PET-OMat-S (machine-learned potential) gives Ni3Si (Pm-3m, no. 221) (ε_biax = +1.2% in the (111) plane) a ΔE vs. the undeformed cell of 4.305 meV/atom and a mean in-plane normal stress in the tension-positive convention of 5.207 GPa. SevenNet-l3i5 (machine-learned potential) predicts that PbSnO2Se (P4/mmm, no. 123) has a C44 of 17.42 GPa. DFT (PBEsol) predicts that Ge2Bi2SeTe4 (Cm, no. 8) (+3% biaxial strain in (001), no Poisson relaxation) has a ΔE vs. the undeformed cell of 13.87 meV/atom and a mean in-plane normal stress in the tension-positive convention of 2.367 GPa. r2SCAN meta-GGA gives hcp Ir (P63/mmc) (-1% biaxial strain in the (0001) plane) a unit cell dimension a of 2.708 Å, a lattice constant c of 4.468 Å, a volumetric mass density of 22.49 g/cc, a ⟨d_NN⟩ of 2.708 Å, a d_min(Ir–first shell) of 2.708 Å and a longest Ir–neighbour distance in the first coordination sphere of 2.727 Å. Experiment gives unstrained Ir (cubic, Fm-3m) a density of 22.5 g/cm³. DFT (PBEsol) predicts that B3AlN4 (P-43m, no. 215) has a frequency of the lowest Γ-point optical mode (negative values denote imaginary frequencies) of 454.4 cm^-1, a relative permittivity ε_r (electronic contribution, averaged over directions) of 4.724, a polarization-averaged long-wavelength refractive index of 2.173 and a n_e − n_o of 0.000. HSE06 hybrid DFT gives Ba2SrHf3O9 (P-3m1) a computed bandgap of 5.10 eV. DFT (PBE) gives CuNi4GaSe8 (F-43m, no. 216) (ε_biax = -1.5% in the (110) plane) a near-Fermi-level density of states (DOS, window half-width ≈ 0.4 eV) of 0.582 states/eV per atom. SevenNet-l3i5 (machine-learned potential) gives KMo2AgC2 (P-6m2) (+0.75% uniaxial strain along [0001]) a ΔE vs. the undeformed cell of 0.410 meV/atom and a uniaxial stress (tension positive) of 1.078 GPa. DFT-LDA predicts that BaCu2PAs (I4mm, no. 107) has a heat of formation of -0.57 eV per atom. DFT-LDA predicts that a 2D sheet of CdBr2 (ε_biax = +1.5% in plane) has a computed bandgap of 2.96 eV. PET-OMat-S (machine-learned potential) gives BiSbO4 (Cmmm, no. 65) a mean atomic volume of 14.7 Å3/atom. When BiSbO4 (C2/c) is measured, the volume is 12.86 Å³/atom (293 K, diffraction). DFT (PBE) gives IrCuAl3 (P3m1, no. 156) a heat of formation of -0.58 eV per atom.